Relaxed structures from a DFT study of Nb on Ge's site in Ge (Fd-3m)

They can include metastable forms and reference structures, such as a clean host or a free molecule. Learned potentials proposed many of the starting structures, and made any amorphous part.

A periodic cell (Ge127Nb, atomic moments summing to 0.7 μB), relaxed in r2SCAN:
128
Lattice="11.353 -11.353 0 11.353 0 11.353 0 -11.353 11.353" pbc="T T T"
Ge 7.797 -6.376 2.137
Ge 4.974 -3.556 2.139
Ge 10.571 -9.136 2.198
Ge 2.201 -0.794 2.208
Ge 12.073 -13.514 3.598
Ge 9.209 -10.634 3.588
Ge 6.387 -7.809 3.557
Ge 3.546 -4.972 3.558
Ge 10.649 -12.062 4.982
Ge 7.791 -9.225 4.996
Ge 13.478 -9.226 4.983
Ge 4.969 -6.389 4.97
Ge 10.643 -6.364 4.998
Ge 2.131 -3.575 5.003
Ge 7.801 -3.548 4.971
Ge 4.983 -0.71 4.997
Ge 12.055 -16.33 6.399
Ge 9.223 -13.485 6.39
Ge 14.905 -13.488 6.404
Ge 6.384 -10.651 6.395
Ge 12.063 -10.645 6.407
Ge 3.545 -7.809 6.385
Ge 9.222 -7.801 6.403
Ge 6.385 -4.969 6.398
Ge 10.639 -14.905 7.808
Ge 7.806 -12.067 7.808
Ge 13.485 -12.067 7.816
Ge 4.97 -9.229 7.792
Ge 10.643 -9.221 7.815
Ge 16.32 -9.219 7.81
Ge 2.125 -6.387 7.796
Ge 7.802 -6.383 7.819
Ge 13.485 -6.383 7.81
Ge 4.971 -3.554 7.821
Ge 10.647 -3.551 7.791
Ge 7.8 -0.707 7.794
Ge 12.063 -19.147 9.203
Ge 9.219 -16.324 9.227
Ge 14.894 -16.331 9.229
Ge 6.383 -13.485 9.226
Ge 12.06 -13.488 9.232
Ge 17.748 -13.48 9.231
Ge 3.562 -10.644 9.2
Ge 9.223 -10.646 9.232
Ge 14.905 -10.644 9.233
Ge 6.379 -7.814 9.227
Ge 12.066 -7.804 9.234
Ge 9.234 -4.962 9.228
Ge 10.647 -17.74 10.635
Ge 7.8 -14.905 10.643
Ge 13.481 -14.907 10.644
Ge 4.965 -12.06 10.637
Ge 10.643 -12.066 10.646
Ge 16.326 -12.063 10.644
Ge 2.111 -9.246 10.586
Ge 7.801 -9.228 10.643
Ge 13.484 -9.226 10.648
Ge 19.157 -9.227 10.637
Ge 4.961 -6.395 10.644
Ge 10.646 -6.384 10.646
Ge 16.323 -6.381 10.644
Ge 13.478 -3.55 10.637
Ge 7.814 -3.547 10.645
Ge 10.655 -0.7 10.567
Ge 14.884 -19.175 12.057
Ge 9.201 -19.134 12.054
Ge 6.384 -16.319 12.071
Ge 12.062 -16.327 12.066
Ge 17.741 -16.325 12.07
Ge 3.566 -13.505 12.056
Ge 9.22 -13.487 12.066
Ge 14.904 -13.485 12.063
Ge 20.595 -13.467 12.057
Ge 6.38 -10.646 12.066
Ge 12.063 -10.647 12.069
Ge 17.744 -10.643 12.067
Ge 9.221 -7.806 12.063
Ge 14.903 -7.802 12.066
Ge 12.064 -4.965 12.069
Nb 12.051 -22.01 12.169
Ge 13.476 -17.749 13.482
Ge 10.642 -14.905 13.477
Ge 16.324 -14.899 13.481
Ge 7.8 -12.066 13.478
Ge 13.487 -12.066 13.48
Ge 19.173 -12.052 13.481
Ge 4.954 -9.235 13.481
Ge 10.639 -9.227 13.479
Ge 16.324 -9.222 13.478
Ge 7.806 -6.391 13.484
Ge 13.482 -6.387 13.482
Ge 10.653 -3.539 13.482
Ge 14.92 -22.005 14.943
Ge 17.73 -19.164 14.897
Ge 12.056 -19.131 14.945
Ge 9.226 -16.317 14.911
Ge 14.902 -16.325 14.894
Ge 20.58 -16.315 14.895
Ge 6.385 -13.479 14.911
Ge 12.062 -13.486 14.9
Ge 17.749 -13.477 14.896
Ge 9.22 -10.648 14.901
Ge 14.905 -10.642 14.902
Ge 12.06 -7.808 14.902
Ge 16.319 -17.741 16.313
Ge 13.484 -14.906 16.311
Ge 19.161 -14.9 16.313
Ge 10.645 -12.064 16.314
Ge 16.327 -12.062 16.312
Ge 7.799 -9.227 16.313
Ge 13.478 -9.228 16.315
Ge 10.642 -6.383 16.313
Ge 14.901 -19.155 17.745
Ge 20.573 -19.158 17.728
Ge 12.07 -16.315 17.748
Ge 17.74 -16.321 17.733
Ge 9.224 -13.48 17.738
Ge 14.905 -13.484 17.727
Ge 12.061 -10.647 17.74
Ge 17.74 -21.99 17.75
Ge 19.158 -17.74 19.149
Ge 16.321 -14.9 19.147
Ge 13.49 -12.069 19.143
Ge 10.639 -9.218 19.144
Ge 12.066 -13.5 20.549
Ge 20.56 -21.993 20.55
Ge 17.741 -19.153 20.581
Ge 14.906 -16.316 20.579

A periodic cell (Ge53Nb, net moment 1 μB), relaxed in HSE06 with forces of up to 0.10 eV/Å left:
54
Lattice="8.5147 -8.5147 0 8.5147 0 8.5147 0 -8.5147 8.5147" pbc="T T T"
Ge 4.944 -3.555 2.121
Ge 7.686 -6.269 2.215
Ge 2.22 -0.812 2.209
Ge 9.21 -10.667 3.591
Ge 6.344 -7.797 3.592
Ge 3.525 -4.97 3.559
Ge 7.793 -9.218 4.977
Ge 4.922 -6.392 4.995
Ge 10.623 -6.387 4.969
Ge 2.101 -3.576 4.994
Ge 7.788 -3.534 4.973
Ge 4.956 -0.707 4.967
Ge 9.198 -13.502 6.391
Ge 6.364 -10.643 6.382
Ge 12.042 -10.64 6.385
Ge 3.505 -7.806 6.392
Ge 9.21 -7.8 6.403
Ge 6.369 -4.965 6.388
Ge 7.842 -0.648 7.69
Ge 7.795 -12.056 7.786
Ge 4.95 -9.213 7.786
Ge 10.629 -9.226 7.805
Ge 2.004 -6.485 7.787
Ge 7.785 -6.38 7.806
Ge 13.457 -6.395 7.782
Ge 10.619 -3.553 7.782
Ge 4.946 -3.546 7.792
Ge 6.346 -13.463 9.189
Ge 12.006 -13.515 9.169
Ge 3.55 -10.667 9.191
Ge 9.208 -10.648 9.229
Ge 14.919 -10.607 9.172
Ge 6.361 -7.801 9.228
Ge 12.05 -7.803 9.227
Ge 9.207 -4.957 9.227
Nb 9.138 -16.382 9.448
Ge 10.635 -12.077 10.618
Ge 7.787 -9.222 10.63
Ge 13.494 -9.213 10.619
Ge 4.929 -6.376 10.617
Ge 10.627 -6.382 10.632
Ge 7.793 -3.518 10.62
Ge 14.88 -13.467 12.027
Ge 12.057 -10.639 12.027
Ge 12.068 -16.31 12.086
Ge 9.217 -13.451 12.091
Ge 6.368 -10.642 12.059
Ge 9.207 -7.803 12.057
Ge 10.643 -9.228 13.447
Ge 7.78 -6.366 13.443
Ge 13.467 -12.054 13.451
Ge 14.875 -16.303 14.862
Ge 12.053 -13.474 14.889
Ge 9.223 -10.646 14.869

A periodic cell (Ge53Nb, charge -1, net moment 2 μB), relaxed in HSE06:
54
Lattice="8.5147 -8.5147 0 8.5147 0 8.5147 0 -8.5147 8.5147" pbc="T T T"
Ge 4.968 -3.547 2.1
Ge 7.748 -6.321 2.189
Ge 2.194 -0.771 2.19
Ge 9.231 -10.659 3.565
Ge 6.369 -7.795 3.564
Ge 3.552 -4.961 3.551
Ge 7.806 -9.221 4.954
Ge 4.951 -6.403 4.97
Ge 10.645 -6.386 4.958
Ge 2.111 -3.563 4.971
Ge 7.826 -3.531 4.969
Ge 4.983 -0.689 4.968
Ge 9.242 -13.487 6.39
Ge 6.387 -10.64 6.382
Ge 12.064 -10.642 6.373
Ge 3.54 -7.782 6.39
Ge 9.225 -7.804 6.388
Ge 6.387 -4.965 6.373
Ge 7.809 -12.066 7.787
Ge 4.961 -9.217 7.786
Ge 10.647 -9.226 7.797
Ge 2.111 -6.401 7.788
Ge 7.802 -6.382 7.797
Ge 13.487 -6.39 7.789
Ge 4.966 -3.548 7.785
Ge 10.641 -3.545 7.79
Ge 7.816 -0.7 7.776
Ge 6.382 -13.477 9.219
Ge 12.059 -13.483 9.165
Ge 3.554 -10.648 9.219
Ge 9.225 -10.649 9.227
Ge 14.902 -10.642 9.166
Ge 6.379 -7.804 9.226
Ge 12.069 -7.805 9.227
Ge 9.224 -4.96 9.227
Nb 9.216 -16.331 9.344
Ge 10.656 -12.078 10.62
Ge 7.806 -9.222 10.638
Ge 13.502 -9.231 10.62
Ge 4.95 -6.374 10.619
Ge 10.644 -6.386 10.638
Ge 7.797 -3.528 10.62
Ge 14.903 -13.481 12.044
Ge 12.064 -10.639 12.045
Ge 12.08 -16.322 12.077
Ge 9.225 -13.465 12.078
Ge 6.384 -10.647 12.066
Ge 9.225 -7.804 12.074
Ge 13.484 -12.06 13.459
Ge 10.654 -9.228 13.477
Ge 7.799 -6.376 13.478
Ge 14.907 -16.334 14.902
Ge 12.066 -13.48 14.897
Ge 9.215 -10.638 14.903

A periodic cell (Ge53Nb, net moment 1 μB), relaxed in DD-RSH-CAM with forces of up to 0.11 eV/Å left:
54
Lattice="8.5147 -8.5147 0 8.5147 0 8.5147 0 -8.5147 8.5147" pbc="T T T"
Ge 4.944 -3.555 2.118
Ge 7.686 -6.264 2.214
Ge 2.223 -0.814 2.207
Ge 9.21 -10.666 3.59
Ge 6.346 -7.798 3.591
Ge 3.526 -4.97 3.559
Ge 7.794 -9.216 4.976
Ge 4.92 -6.393 4.996
Ge 10.622 -6.388 4.97
Ge 2.1 -3.578 4.995
Ge 7.789 -3.533 4.973
Ge 4.956 -0.707 4.966
Ge 9.199 -13.506 6.396
Ge 6.364 -10.642 6.381
Ge 12.042 -10.641 6.385
Ge 3.501 -7.805 6.397
Ge 9.21 -7.8 6.405
Ge 6.369 -4.965 6.388
Ge 7.853 -0.636 7.691
Ge 7.797 -12.054 7.784
Ge 4.951 -9.211 7.785
Ge 10.629 -9.226 7.806
Ge 1.985 -6.503 7.8
Ge 7.785 -6.38 7.807
Ge 13.455 -6.397 7.782
Ge 10.617 -3.555 7.782
Ge 4.947 -3.546 7.793
Ge 6.345 -13.462 9.183
Ge 12 -13.522 9.162
Ge 3.551 -10.667 9.186
Ge 9.208 -10.648 9.23
Ge 14.925 -10.6 9.166
Ge 6.361 -7.801 9.229
Ge 12.05 -7.804 9.229
Ge 9.206 -4.957 9.229
Nb 9.13 -16.39 9.469
Ge 10.638 -12.079 10.615
Ge 7.788 -9.221 10.631
Ge 13.498 -9.214 10.617
Ge 4.927 -6.373 10.614
Ge 10.626 -6.383 10.633
Ge 7.793 -3.515 10.618
Ge 14.879 -13.465 12.024
Ge 12.059 -10.639 12.024
Ge 12.068 -16.306 12.085
Ge 9.221 -13.451 12.091
Ge 6.368 -10.643 12.057
Ge 9.207 -7.803 12.059
Ge 10.646 -9.228 13.446
Ge 7.78 -6.364 13.442
Ge 13.467 -12.054 13.451
Ge 14.875 -16.3 14.861
Ge 12.053 -13.474 14.888
Ge 9.226 -10.645 14.87

A periodic cell (Ge53Nb, charge -1, net moment 2 μB), relaxed in DD-RSH-CAM with forces of up to 0.13 eV/Å left:
54
Lattice="8.5147 -8.5147 0 8.5147 0 8.5147 0 -8.5147 8.5147" pbc="T T T"
Ge 4.968 -3.547 2.097
Ge 7.747 -6.319 2.189
Ge 2.195 -0.772 2.189
Ge 9.228 -10.658 3.564
Ge 6.37 -7.797 3.562
Ge 3.553 -4.96 3.551
Ge 7.807 -9.22 4.955
Ge 4.951 -6.404 4.97
Ge 10.644 -6.387 4.959
Ge 2.11 -3.564 4.972
Ge 7.828 -3.53 4.969
Ge 4.983 -0.688 4.968
Ge 9.242 -13.49 6.393
Ge 6.387 -10.64 6.381
Ge 12.064 -10.641 6.371
Ge 3.537 -7.782 6.392
Ge 9.225 -7.804 6.39
Ge 6.387 -4.965 6.371
Ge 7.811 -12.064 7.786
Ge 4.962 -9.216 7.784
Ge 10.647 -9.227 7.798
Ge 2.101 -6.411 7.796
Ge 7.802 -6.382 7.798
Ge 13.485 -6.392 7.788
Ge 4.966 -3.548 7.783
Ge 10.64 -3.547 7.789
Ge 7.825 -0.692 7.781
Ge 6.383 -13.477 9.214
Ge 12.056 -13.486 9.161
Ge 3.554 -10.647 9.213
Ge 9.225 -10.649 9.228
Ge 14.905 -10.639 9.162
Ge 6.379 -7.804 9.227
Ge 12.069 -7.805 9.228
Ge 9.224 -4.96 9.229
Nb 9.215 -16.332 9.358
Ge 10.658 -12.079 10.618
Ge 7.806 -9.222 10.639
Ge 13.504 -9.233 10.618
Ge 4.948 -6.372 10.617
Ge 10.643 -6.386 10.64
Ge 7.795 -3.527 10.618
Ge 14.903 -13.481 12.043
Ge 12.064 -10.639 12.043
Ge 12.08 -16.319 12.076
Ge 9.228 -13.465 12.078
Ge 6.383 -10.647 12.065
Ge 9.225 -7.804 12.076
Ge 13.484 -12.06 13.459
Ge 10.655 -9.228 13.478
Ge 7.799 -6.375 13.478
Ge 14.909 -16.333 14.904
Ge 12.066 -13.48 14.896
Ge 9.216 -10.636 14.905

A periodic cell (Ge53Nb, atomic moments summing to 0.7 μB), relaxed in HSE06 with forces of up to 0.11 eV/Å left:
54
Lattice="8.5147 -8.5147 0 8.5147 0 8.5147 0 -8.5147 8.5147" pbc="T T T"
Ge 4.945 -3.553 2.12
Ge 7.687 -6.271 2.213
Ge 2.215 -0.81 2.207
Ge 9.21 -10.667 3.591
Ge 6.342 -7.797 3.592
Ge 3.525 -4.968 3.558
Ge 7.792 -9.218 4.977
Ge 4.92 -6.392 4.994
Ge 10.624 -6.386 4.968
Ge 2.1 -3.575 4.994
Ge 7.79 -3.534 4.974
Ge 4.955 -0.707 4.966
Ge 9.197 -13.5 6.389
Ge 6.364 -10.643 6.383
Ge 12.043 -10.641 6.386
Ge 3.506 -7.806 6.392
Ge 9.211 -7.8 6.4
Ge 6.37 -4.966 6.388
Ge 7.838 -0.648 7.69
Ge 7.795 -12.056 7.788
Ge 4.95 -9.213 7.788
Ge 10.629 -9.226 7.804
Ge 2.004 -6.482 7.785
Ge 7.787 -6.381 7.804
Ge 13.458 -6.395 7.784
Ge 10.619 -3.553 7.783
Ge 4.948 -3.547 7.793
Ge 6.346 -13.463 9.19
Ge 12.007 -13.516 9.169
Ge 3.549 -10.666 9.193
Ge 9.209 -10.648 9.229
Ge 14.919 -10.609 9.173
Ge 6.363 -7.801 9.227
Ge 12.051 -7.804 9.227
Ge 9.207 -4.958 9.227
Nb 9.138 -16.38 9.441
Ge 10.635 -12.078 10.619
Ge 7.788 -9.222 10.632
Ge 13.494 -9.215 10.62
Ge 4.93 -6.376 10.617
Ge 10.627 -6.382 10.633
Ge 7.793 -3.52 10.623
Ge 14.879 -13.468 12.03
Ge 12.056 -10.639 12.028
Ge 12.067 -16.311 12.084
Ge 9.215 -13.452 12.09
Ge 6.369 -10.642 12.06
Ge 9.208 -7.803 12.058
Ge 10.643 -9.227 13.448
Ge 7.78 -6.367 13.444
Ge 13.466 -12.054 13.453
Ge 14.873 -16.303 14.86
Ge 12.054 -13.474 14.89
Ge 9.222 -10.644 14.87

A periodic cell (Ge53Nb, charge -1, atomic moments summing to 1.4 μB), relaxed in HSE06 with forces of up to 0.11 eV/Å left:
54
Lattice="8.5147 -8.5147 0 8.5147 0 8.5147 0 -8.5147 8.5147" pbc="T T T"
Ge 4.968 -3.546 2.101
Ge 7.751 -6.323 2.186
Ge 2.191 -0.768 2.187
Ge 9.232 -10.658 3.563
Ge 6.37 -7.794 3.561
Ge 3.553 -4.961 3.552
Ge 7.807 -9.22 4.954
Ge 4.953 -6.404 4.97
Ge 10.645 -6.387 4.956
Ge 2.111 -3.563 4.971
Ge 7.826 -3.532 4.969
Ge 4.982 -0.69 4.968
Ge 9.242 -13.487 6.39
Ge 6.388 -10.639 6.381
Ge 12.065 -10.643 6.373
Ge 3.542 -7.783 6.39
Ge 9.226 -7.803 6.387
Ge 6.385 -4.964 6.373
Ge 7.809 -12.065 7.788
Ge 4.962 -9.219 7.787
Ge 10.646 -9.227 7.796
Ge 2.113 -6.399 7.787
Ge 7.802 -6.382 7.796
Ge 13.486 -6.389 7.79
Ge 4.966 -3.548 7.787
Ge 10.641 -3.545 7.79
Ge 7.815 -0.701 7.776
Ge 6.382 -13.476 9.221
Ge 12.06 -13.482 9.168
Ge 3.554 -10.648 9.219
Ge 9.224 -10.649 9.227
Ge 14.902 -10.642 9.169
Ge 6.379 -7.803 9.226
Ge 12.069 -7.806 9.226
Ge 9.223 -4.96 9.226
Nb 9.217 -16.33 9.339
Ge 10.655 -12.076 10.621
Ge 7.806 -9.221 10.638
Ge 13.5 -9.232 10.622
Ge 4.951 -6.374 10.621
Ge 10.644 -6.385 10.637
Ge 7.796 -3.53 10.622
Ge 14.904 -13.482 12.047
Ge 12.063 -10.639 12.047
Ge 12.08 -16.324 12.076
Ge 9.224 -13.465 12.077
Ge 6.384 -10.646 12.066
Ge 9.226 -7.803 12.073
Ge 13.484 -12.06 13.461
Ge 10.653 -9.227 13.479
Ge 7.8 -6.378 13.479
Ge 14.905 -16.334 14.902
Ge 12.065 -13.48 14.896
Ge 9.214 -10.639 14.903

A periodic cell (Ge53Nb, atomic moments summing to 0.7 μB), relaxed in DD-RSH-CAM with forces of up to 0.11 eV/Å left:
54
Lattice="8.5147 -8.5147 0 8.5147 0 8.5147 0 -8.5147 8.5147" pbc="T T T"
Ge 4.945 -3.553 2.121
Ge 7.69 -6.275 2.211
Ge 2.211 -0.806 2.204
Ge 9.21 -10.665 3.591
Ge 6.343 -7.797 3.593
Ge 3.525 -4.969 3.559
Ge 7.792 -9.218 4.977
Ge 4.921 -6.393 4.993
Ge 10.625 -6.385 4.968
Ge 2.099 -3.575 4.993
Ge 7.791 -3.534 4.973
Ge 4.955 -0.706 4.966
Ge 9.196 -13.498 6.389
Ge 6.364 -10.643 6.384
Ge 12.042 -10.641 6.386
Ge 3.508 -7.807 6.391
Ge 9.211 -7.8 6.4
Ge 6.37 -4.967 6.388
Ge 7.835 -0.653 7.688
Ge 7.794 -12.056 7.788
Ge 4.95 -9.214 7.788
Ge 10.629 -9.225 7.804
Ge 2.009 -6.478 7.781
Ge 7.787 -6.381 7.804
Ge 13.458 -6.394 7.783
Ge 10.62 -3.552 7.783
Ge 4.947 -3.547 7.79
Ge 6.347 -13.463 9.193
Ge 12.01 -13.513 9.175
Ge 3.548 -10.665 9.196
Ge 9.209 -10.648 9.229
Ge 14.916 -10.612 9.178
Ge 6.363 -7.802 9.227
Ge 12.051 -7.803 9.227
Ge 9.208 -4.957 9.227
Nb 9.138 -16.379 9.43
Ge 10.633 -12.077 10.621
Ge 7.788 -9.222 10.631
Ge 13.492 -9.214 10.621
Ge 4.932 -6.378 10.619
Ge 10.628 -6.382 10.632
Ge 7.795 -3.522 10.624
Ge 14.879 -13.469 12.032
Ge 12.055 -10.639 12.03
Ge 12.066 -16.312 12.085
Ge 9.214 -13.453 12.091
Ge 6.369 -10.642 12.061
Ge 9.208 -7.803 12.057
Ge 10.642 -9.227 13.448
Ge 7.781 -6.368 13.444
Ge 13.466 -12.054 13.452
Ge 14.873 -16.303 14.861
Ge 12.054 -13.474 14.891
Ge 9.222 -10.646 14.87

A periodic cell (Ge53Nb, charge -1, atomic moments summing to 1.4 μB), relaxed in DD-RSH-CAM with forces of up to 0.11 eV/Å left:
54
Lattice="8.5147 -8.5147 0 8.5147 0 8.5147 0 -8.5147 8.5147" pbc="T T T"
Ge 4.968 -3.546 2.101
Ge 7.75 -6.322 2.186
Ge 2.192 -0.769 2.186
Ge 9.232 -10.658 3.564
Ge 6.371 -7.794 3.562
Ge 3.552 -4.962 3.553
Ge 7.807 -9.22 4.954
Ge 4.953 -6.404 4.969
Ge 10.645 -6.386 4.956
Ge 2.11 -3.563 4.971
Ge 7.826 -3.532 4.969
Ge 4.982 -0.689 4.968
Ge 9.243 -13.486 6.39
Ge 6.388 -10.639 6.381
Ge 12.065 -10.643 6.374
Ge 3.542 -7.782 6.39
Ge 9.226 -7.803 6.387
Ge 6.385 -4.964 6.374
Ge 7.809 -12.065 7.787
Ge 4.962 -9.218 7.786
Ge 10.646 -9.227 7.796
Ge 2.115 -6.398 7.786
Ge 7.802 -6.382 7.795
Ge 13.486 -6.389 7.789
Ge 4.966 -3.548 7.787
Ge 10.641 -3.545 7.79
Ge 7.813 -0.702 7.775
Ge 6.381 -13.476 9.221
Ge 12.061 -13.482 9.168
Ge 3.554 -10.648 9.22
Ge 9.224 -10.649 9.227
Ge 14.901 -10.643 9.17
Ge 6.379 -7.803 9.226
Ge 12.069 -7.805 9.226
Ge 9.223 -4.96 9.227
Nb 9.216 -16.33 9.338
Ge 10.655 -12.076 10.62
Ge 7.806 -9.221 10.637
Ge 13.5 -9.232 10.621
Ge 4.951 -6.374 10.62
Ge 10.644 -6.385 10.636
Ge 7.797 -3.53 10.622
Ge 14.904 -13.482 12.047
Ge 12.063 -10.639 12.048
Ge 12.08 -16.324 12.077
Ge 9.224 -13.465 12.078
Ge 6.384 -10.645 12.067
Ge 9.226 -7.803 12.073
Ge 13.484 -12.06 13.46
Ge 10.653 -9.227 13.479
Ge 7.8 -6.378 13.479
Ge 14.905 -16.334 14.902
Ge 12.065 -13.48 14.896
Ge 9.214 -10.639 14.903
